1. CoBr2, sheet: optB88-vdW (remark: not the ground state) total magnetic moment per atom 0.91 μ_B/atom
2. Ni3Cu4 [I4/mmm]: DFT-LDA total magnetic moment per atom 0.11 μ_B/atom
3. L10 FePt [P4/mmm], +1% biaxial strain in the (001) plane, other dimensions held: PW91 total magnetic moment per atom 1.60 μ_B/atom; vs measured: unstrained FePt (P4/mmm): net moment 1.7 μB/atom
4. CoAg2Al3 [P3m1]: GGA-PBEsol total magnetic moment per atom 0.08 μ_B/atom
5. MnPd3B2C2 [P-6m2]: DFT-LDA total magnetic moment per atom 0.18 μ_B/atom
6. CdCu3SnSiO8 [R3m], -2% biaxial strain in the (0001) plane: GGA-PBEsol total magnetic moment per atom 0.21 μ_B/atom
7. NaMnAs [P4/nmm]: TASK total magnetic moment per atom 0.00 μ_B/atom
8. MnCuZnAl [P4mm], +1.12% shear strain between [100] and [001]: GGA-PBEsol total magnetic moment per atom 0.60 μ_B/atom
9. CdMnO2 [R-3m], at 10 GPa: r²SCAN total magnetic moment per atom 1.25 μ_B/atom
10. LaCoIn3Ga [Cmcm]: GGA-PBE total magnetic moment per atom 0.00 μ_B/atom
11. WVS2Se2 [P-6m2], +1% uniaxial strain along [1-100]: DFT-LDA total magnetic moment per atom 0.00 μ_B/atom
12. CaCoNiP2 [I-4m2]: GGA-PBEsol total magnetic moment per atom 0.15 μ_B/atom
13. Fe3Pt4Ni5 [Pmmm]: PW91 total magnetic moment per atom 1.13 μ_B/atom
14. ZrMnAuIn [P4mm]: DFT-LDA total magnetic moment per atom 0.65 μ_B/atom
15. C14 Laves phase TiFe2 [P63/mmc]: DFT-LDA total magnetic moment per atom 0.40 μ_B/atom
16. Fe2CoNi [P4/mmm], -0.5% biaxial strain in the (100) plane: TPSS total magnetic moment per atom 1.95 μ_B/atom